Simulation summary

crystal  symmetry  system  functional  remark  result  experimental value
InAl<sub>2</sub>P<sub>2</sub>As  I-4m2  -  PET-OMAD-S (machine-learned potential)  -  compression modulus 71 GPa  -
W<sub>2</sub>TaMo<sub>3</sub>  P4mm  on the lattice of Ti2TaMo3  r2SCAN meta-GGA  -  density of states within about 0.2 eV of the Fermi energy 0.467 states/eV per atom; isotropically averaged Drude plasma energy 6.914 eV; ab-plane unscreened plasma frequency 7.056 eV; free-carrier plasma energy in the c direction 6.622 eV; direction-averaged resistivity scaling figure of merit (ρ<sub>0λ</sub>) 8.893 10⁻¹⁶ Ω m²; ρ<sub>0λ</sub> within the basal plane 8.727 10⁻¹⁶ Ω m²  -
Cs<sub>2</sub>SiCl<sub>5</sub>I  I4mm  -  DFT (PBEsol)  -  frequency of the lowest Γ-point optical mode (negative values denote imaginary frequencies) 37.34 cm⁻¹; average high-frequency dielectric constant 3.116; mean long-wavelength refractive index 1.765; double refraction (n<sub>e</sub> − n<sub>o</sub>) 0.040  -
Sc<sub>3</sub>CoNiPt  I4/mmm  -  BEEF-vdW  -  net magnetic moment μ 0.09 μB/atom  -
MgBi<sub>2</sub>HfO<sub>6</sub>  R3  -  r2SCAN meta-GGA  -  frequency of the lowest Γ-point optical mode (negative values denote imaginary frequencies) 72.30 cm⁻¹; average high-frequency dielectric constant 5.167; mean long-wavelength refractive index 2.273; double refraction (n<sub>e</sub> − n<sub>o</sub>) -0.057  -
CsRb<sub>3</sub>K<sub>2</sub>As<sub>2</sub>  P3m1  +1% uniaxial strain along [0001]  DFT (PBEsol)  without LO-TO splitting  highest Γ-point phonon frequency 127 cm⁻¹  -
W<sub>5</sub>Al  P4/mmm  -  DFT (PBEsol)  -  frequency of the lowest Γ-point optical mode (negative values denote imaginary frequencies) 71.08 cm⁻¹  -
CsRbIn<sub>2</sub>Cl<sub>6</sub>  Cm  -  PET-OMAD-S+D3(BJ) (machine-learned potential)  -  formation energy per atom -1.53 eV per atom  -
Sc2GeTe  R3m  -  HSEsol  -  density of states within about 0.2 eV of the Fermi energy 0.123 states/eV per atom  -
CaMgGe  P4/nmm  -  r2SCAN meta-GGA  -  frequency of the lowest Γ-point optical mode (negative values denote imaginary frequencies) 112.7 cm⁻¹  -
Co2Pd5Pt  I4/mmm  -  PET-OMat-S (machine-learned potential)  -  cell volume per atom 14.4 Å3/atom  -
SrPtO<sub>3</sub>  P6<sub>3</sub>mc  -  TPSS  -  cell volume per atom 14.8 Å3/atom  -
CaAg4P2  Cmmm  -  HISS  -  density of states within about 0.2 eV of the Fermi energy 0.175 states/eV per atom  -
In<sub>2</sub>BP<sub>3</sub>  I-4m2  -2.4% biaxial strain in the (001) plane  rev-vdW-DF2  -  cell volume per atom 20.2 Å3/atom  -
FeMn<sub>3</sub>B<sub>2</sub>  Fmm2  +1% biaxial strain in the (001) plane  rMS-RPBEl  -  cell volume per atom 8.6 Å3/atom  -
chalcostibite CuSbS2  Pnma  +1.2% uniaxial strain along [100]  r2SCAN meta-GGA  without LO-TO splitting  highest Γ-point phonon frequency 339 cm⁻¹  CuSbS2 (orthorhombic chalcostibite, Pnma): highest zone-centre phonon = 332 cm⁻¹ (film, Raman spectroscopy)
L10 PtPd  P4/mmm  -  HSE06 hybrid DFT  doubtful: it includes the strain energy of another functional's geometry  formation energy per atom -0.04 eV per atom  -
tricopper silicide  P6<sub>3</sub>/mmc  -  MS-B86bl  -  cell volume per atom 11.6 Å3/atom  -
Ti8MgCd3  C2/m  -  DFT (PBEsol)  doubtful: the average over energy may be far from the value at the Fermi level itself, and can even change the other way  density of states within about 0.4 eV of the Fermi energy 0.767 states/eV per atom  -
Y<sub>2</sub>Rh<sub>3</sub>Zn  R-3m  -  r2SCAN meta-GGA  -  formation energy per atom -0.78 eV per atom  -
Au<sub>2</sub>AlBSe<sub>4</sub>  I-4  -  PET-MAD-S 1.6 (machine-learned potential)  -  formation energy per atom -0.27 eV per atom  -
CdZnHg<sub>2</sub>SeTe<sub>3</sub>  Cm  -  r2SCAN meta-GGA  -  formation energy per atom -0.40 eV per atom  -
MgGa2Si2  I4/mmm  -  DFT (PBEsol)  -  density of states within about 0.2 eV of the Fermi energy 0.342 states/eV per atom  -
Ti<sub>3</sub>Zn<sub>2</sub>In  P4/mmm  -  DFT (PBEsol)  -  formation energy per atom -0.21 eV per atom  -